DFT results

Formula  Space group  Theory  Result  experimental value
Cs3Ce2BiTe6  C2/m  r²SCAN+rVV10  maximum sphere-projected spin moment 1.05 μB  -
Ba4YFe3O12  P-1, #2  r²SCAN+U  maximum sphere-projected spin moment 3.17 μB  -
Ca2MnVO6  P-1, #2  r²SCAN+U  maximum sphere-projected spin moment 3.26 μB; energy by which the best altermagnetic configuration is favored over the best non-altermagnetic one -6.4 meV per magnetic atom  -
Sc2Fe3Al  R-3m, #166  r2SCAN  maximum sphere-projected spin moment 2.43 μB  -
TlMnNpSe3  P2_1/m, #11  r²SCAN+rVV10  maximum sphere-projected spin moment 4.08 μB  -
Pb2MnTeO6  Fm-3m, #225  r²SCAN+U  maximum sphere-projected spin moment 4.17 μB  -
magnesium chromite (MgCr2O4)  Fd-3m, #227  r²SCAN+U  maximum sphere-projected spin moment 2.44 μB; energy by which the best altermagnetic configuration is favored over the best non-altermagnetic one -1.7 meV per magnetic atom  ordered moment = 2.2 μB (spinel, for Cr)
YbPd  Pm-3m  r2SCAN  maximum sphere-projected spin moment 0.33 μB  -